Simulation summary

β-tellurium trioxide, -1.6% equibiaxial strain in (101̄0) / PBEsol / calculated E_gap: 1.5 eV [experimental value: unstrained TeO3 (VF3-type rhombohedral (phase I, beta-TeO3), R-3c): band gap = 3.25 eV (powder)]
copper(I) tetrabromoaluminate (I4̄, No. 82), in the unit cell of CuAlCl₄ / PBEsol0 / calculated E_gap: 5.0 eV [experimental value: unstrained CuAlBr4 (P-42c): optical gap = 4.39 eV (powder, diffuse reflectance onset)]
Hf₄CoAg (P4/mmm, No. 123) / LDA / calculated E_gap: 0.0 eV
O (P42/mnm), at 4.5 GPa / r²SCAN+D3(BJ) / calculated E_gap: 0.9 eV
Cd3MgS2Te2 (P3m1), at 6 GPa / PBEsol (remark: doubtful: the gap is so narrow that the bands may be crossed or inverted) / calculated E_gap: 0.1 eV
YScCu₂O₂Te₂ (P4mm, No. 99) / AM05+U / calculated E_gap: 0.5 eV
NaBaTa₂O₆ (P4/mmm, No. 123) / r²SCAN+SOC / calculated E_gap: 0.0 eV
Mg₂Zn₄Se₃Te₃ (P3m1, No. 156), in the unit cell of Cd₂Zn₄Se₃Te₃ / HSE06 / calculated E_gap: 1.5 eV
ordered Mg₀.₇₅Zn₀.₂₅O (Cmmm, No. 65), +3.6% biaxial (001) strain at constant perpendicular cell length / SCAN0 / calculated E_gap: 5.8 eV
gallium arsenate (F4̄3m, No. 216) / r²SCAN+D3(BJ) / calculated E_gap: 3.8 eV
AuCu₄Ag (F4̄3m, No. 216) / PBEsol / calculated E_gap: 0.0 eV
wurtzite zinc telluride (P6₃mc, No. 186), +3% equibiaxial strain in (112̄0) / r²SCAN / calculated E_gap: 1.4 eV [experimental value: ZnTe (P63mc): band gap = 2.3 eV (nanostructure, micro-photoluminescence of single nanowires at room temperature)]
MnPt3O6 (Cmmm) / r²SCAN+rVV10 (remark: not the ground state; doubtful: the gap is so narrow that the bands may be crossed or inverted) / calculated E_gap: 0.1 eV
LaFBr₂ (P6₃/mmc, No. 194), +1.5% uniaxial deformation along [112̄0] / DSH (remark: doubtful: the result may owe much to the strain of another method's geometry) / calculated E_gap: 6.5 eV
Ba₃MgO (Pm3̄m, No. 221), +2% biaxial (001) strain at constant perpendicular cell length / HSE06 / calculated E_gap: 0.0 eV
K2ScSbTe4 (P2/m) / HISS / calculated E_gap: 1.8 eV
In2Al3N5 (R-3m) / AM05 / calculated E_gap: 2.2 eV
Pb₂CdI₆ (P3̄1m, No. 162), at 6 GPa / HSE06+D3 / calculated E_gap: 2.1 eV
ordered Ge₂.₅Si₀.₅N₄ (F4̄3m, No. 216), +1.5% equibiaxial strain in (111) / HSE06 / calculated E_gap: 3.0 eV
Cu₃NbSe₂Te₂ (Cmm2, No. 35) / vdW-DF3-opt1 / calculated E_gap: 1.0 eV
TaGaSCl₄ (C2, No. 5) / LDA / calculated E_gap: 1.9 eV
PdAu₂In₄ (R3̄m, No. 166) / TM / calculated E_gap: 0.0 eV
Au₃GaAlSb₅ (R3m, No. 160), in the unit cell of In₃GaAlSb₅ / PBEsol / calculated E_gap: 0.0 eV
Ti₃Nb₂AlRu₆ (C2/m, No. 12) / HSE06 / calculated E_gap: 0.0 eV